Simulation summary

We ran r2SCAN on HgCd<sub>3</sub>Se<sub>4</sub> (Pmm2, #25) and found that its bulk modulus B<sub>0</sub> is 52 GPa.
We ran PBEsol on Pb2CdSn2S5 (R-3m) and found that its average volume per atom is 23.6 Å3/atom.
We ran r²SCAN+D3(BJ) on TaCdI4 (C2/m) (remark: doubtful: the cells may be in different spin or electronic states, so their differences needn't come from the stated change) and found that its average volume per atom is 34.0 Å3/atom.
We ran LDA on PbSnMo<sub>6</sub> (P4/mmm, #123) and found that its mean density of states in a window of roughly ±0.2 eV centred on E<sub>F</sub> is 1.147 states/eV per atom.
We ran PET-OMat-S (machine-learned potential) on VRuLaSi<sub>2</sub> (I-4m2, #119) and found that its average volume per atom is 18.0 Å3/atom.
We ran HSE06 on TiPbGe<sub>2</sub>O<sub>7</sub> (C2, #5) (at the lattice parameters of CaTiGe<sub>2</sub>O<sub>7</sub>) and found that its theoretical direct band gap is 3.655 eV.
Measurements on Sn2Au (Pbca) find a volume of 23.72 Å³/atom (diffraction). We ran r2SCAN on Sn<sub>2</sub>Au (Pbca, #61) and found that its average volume per atom is 24.7 Å3/atom.
We ran PBEsol+D3 on ilmenite-type zinc metastannate (R-3, #148) and found that its average volume per atom is 11.4 Å3/atom.